* tetragonal Co2Si2Ti in I4/mmm: PET-OMat-S (machine-learned potential) volume 12.9 Å³/atom
* tetragonal AuCuPtTi in I-4m2: EAM (force field) (remark: doubtful: it relaxed to a cell whose proportions differ from the given one's by over 8%) volume 15.2 Å³/atom
* tetragonal Cd2K2O4RbTl in P4mm, 2 + 2 superlattice: HSE volume 23.0 Å³/atom
* Ta6AlGa in Amm2, 1 + 1 superlattice: r²SCAN volume 17.3 Å³/atom
* tetragonal CeIrSi in I41md: HSE volume 19.7 Å³/atom; vs observed: CeIrSi (P213): volume = 20.75 Å³/atom (diffraction)
* cubic RhSSb in P213: GGA-PBEsol volume 18.1 Å³/atom
* AgAuF4 in Pmmm, 1 + 1 superlattice: rev-vdW-DF2 volume 15.3 Å³/atom; vs observed: AgAuF4 (I4/mcm): volume = 15.12 Å³/atom (diffraction)
* Fe3CoPdPt in P2/m, 1 + 1 superlattice: PET-OMat-S (machine-learned potential) volume 13.1 Å³/atom